Calculated properties

Pb6HgTe7 (I4/mmm) by MACE-MPA-0 (machine-learned potential) -> arithmetic mean of the Voigt and Reuss shear moduli 17.17 GPa, Young's modulus (Voigt–Reuss–Hill average) 44.76 GPa, C11 61.42 GPa, C12 36.20 GPa, C13 21.07 GPa, C33 63.27 GPa
orthorhombic Fr₂Cu₂TiTe₄ (C222) by PBEsol (remark: doubtful) -> mean electronic dielectric constant ε∞ 7.812, isotropically averaged refractive index n(λ → ∞) 2.795
tetragonal Zr₂CO (P4mm) by SevenNet-l3i5 (machine-learned potential) -> C44 65.04 GPa, Poisson's ratio from the Hill-averaged bulk and shear moduli 0.325, longitudinal acoustic velocity (polycrystalline average) 7.021 km s⁻¹, transverse sound velocity vt of the polycrystalline aggregate 3.575 km s⁻¹, Debye temperature from elastic wave velocities 507.4 K
orthorhombic Sn₄GePb₃ (Pmm2) by PET-OMat-S (machine-learned potential) -> average volume per atom 37 Å3/atom
monoclinic ordered La₂Se₂.₅S₀.₅ (Pm) by r2SCAN -> formation energy per atom -2.3 eV per atom
cubic BN (F4̄3m), +2.4% [001] uniaxial strain by TM -> calculated smallest valence-to-conduction band gap at the same k-point 8.865 eV; vs measured: BN (hexagonal layered, P63/mmc): smallest direct gap 6.36 eV (film, 300 K, photocurrent excitation spectroscopy)
monoclinic Ag₂Al₂STeSe₂ (C2), (001) in-plane biaxial strain of -1% by AM05 -> calculated smallest valence-to-conduction band gap at the same k-point 1.516 eV
rhombohedral AcKSe₂ (R3̄m) by RS-DDH -> calculated energy band gap 3.9 eV
Zr3SnO8 (P-43m) by PET-OMat-S (machine-learned potential) (remark: without LO-TO splitting) -> highest optical phonon frequency at Γ 685 cm⁻¹
monoclinic ZrW₂S₅Se (Cm), (001) in-plane biaxial strain of +2.25% by optPBE-vdW (remark: doubtful) -> strain energy Es 6.010 meV per atom
monoclinic Cu₂InGaSe₂Te₂ (C2), (001) in-plane biaxial strain of -1.5% by PBEsol -> minimum optical phonon frequency ω_min at the Γ point (imaginary modes negative) 50.97 cm⁻¹
NaICl2 (P63/mmc) by MACE-MPA-0 (machine-learned potential) -> C44 1.03 GPa, Poisson's ratio from the Hill-averaged bulk and shear moduli 0.355
delafossite ScCuO₂ (R3̄m) by DD-r2SCANH -> calculated energy band gap 3.9 eV; vs measured: optical gap 3.88 eV (3-layer polytype, powder, UV-vis absorption spectra)
cubic NaLiS (F4̄3m) by PBEsol (remark: doubtful) -> harmonic mean of the directional hole effective masses 0.868 mₑ
Ru2Rh (P-6m2) by HSEsol (remark: without LO-TO splitting) -> highest optical phonon frequency at Γ 277 cm⁻¹
rhombohedral MgGeN₂ (R3m) by LDA -> calculated energy band gap 0.2 eV; vs measured: MgGeN2 (Pna21): band gap 4.28 eV (film, optical transmittance)
Zr3C (C2/m) by vdW-DF3-opt2 -> average volume per atom 19 Å3/atom
orthorhombic CoS₂ (Pnnm) by HSE06 -> largest local spin magnetic moment μ_spin 1.136 μB; vs measured: CoS2 (Pa-3): ordered moment 0.85 μB (for Co, neutron diffraction)
monoclinic SrIn₂I₄ (C2/m), at 2 gigapascals by DD-r2SCANH+SOC -> calculated smallest valence-to-conduction band gap at the same k-point 3.370 eV
rhombohedral Rb₃WO₃F₃ (R3) by mBEEF -> calculated energy band gap 4.9 eV
orthorhombic SrAl₂O₄ (Pnma) by r2SCAN+D3(BJ) -> static dielectric constant ε0 12
trigonal La₂Ag₃NiAl₂ (P3m1), at the lattice parameters of La₂Pd₃NiAl₂ by r2SCAN+rVV10 -> calculated energy band gap 0.0 eV
TiCo4Ge3 (I4/mmm) by SOGGA -> formation energy per atom -0.4 eV per atom
trigonal Mg₂Zn₂S₃Te (P3m1), at 2 gigapascals by PBEsol (remark: doubtful: the gap is so narrow that the bands may be crossed or inverted) -> calculated energy band gap 0.1 eV